crystal	space group	theory	remark	magnetic moment per atom [μ_B/atom]	lab value
YbBiO4	Fddd, orthorhombic	r2SCAN meta-GGA	the magnetic order is undecided	0.00	-
LaPdGe3	I4mm, tetragonal	DFT (PBE)	-	0.00	-
Mn11O16	P2, monoclinic	r2SCAN+U	-	0.93	-
Ba2TiReO6	P2_1/m, monoclinic	r2SCAN+U	-	0.10	-
Cu2AsS6	Pnnm, orthorhombic	r2SCAN+rVV10	-	0.00	-
Na3CuSeCl2	R-3m, rhombohedral	r2SCAN+rVV10	-	0.00	-
Na2Ag3SbO8	R-3, rhombohedral	r2SCAN meta-GGA	-	0.00	-
AgMnPdF5	Pm, monoclinic	r2SCAN+U	-	0.00	-
BaAgSn	P-6m2, hexagonal	r2SCAN meta-GGA	-	0.00	-
BiPtSe	P-3m1	r2SCAN+rVV10	-	0.00	-
LaIn3	Pm-3m, cubic	r2SCAN meta-GGA	-	0.00	-
CdNi3O6	R3, rhombohedral	r2SCAN+U	-	0.20	-
WO2Cl2	Pnma, orthorhombic	DFT (PBE)	-	0.00	-
Ca3Cu3ZnAl	Cmc2_1, orthorhombic	r2SCAN meta-GGA	-	0.00	-
LiCa2OsO6	P2_1/c, monoclinic	r2SCAN meta-GGA	-	0.10	-
LuYCl6	C2, monoclinic	r2SCAN+rVV10	-	0.00	-
LiMgAu	Pnma	r2SCAN meta-GGA	-	0.00	-
TlPb3BiO5	P4/nmm, tetragonal	r2SCAN+rVV10	-	0.00	-
YbOCl	P2_13, cubic	r2SCAN+rVV10	-	0.33	YbOCl (layered trigonal R-3m): saturation moment per atom = 0.5333 μB (single crystal, in a saturating field, along c, 1.8 K, vibrating sample magnetometry)
RbZr2F9	P-3m1	DFT (PBE)	-	0.00	-
Ta4W3Ge	I4/mcm, tetragonal	r2SCAN meta-GGA	-	0.00	-
BeB2N2	R-3m, rhombohedral	r2SCAN meta-GGA	-	0.00	-
Sr2SnSe4	I4_1/a, tetragonal	r2SCAN meta-GGA	-	0.00	-
Ti7Ni16Si6	Fm-3m, cubic	r2SCAN+rVV10	-	0.00	-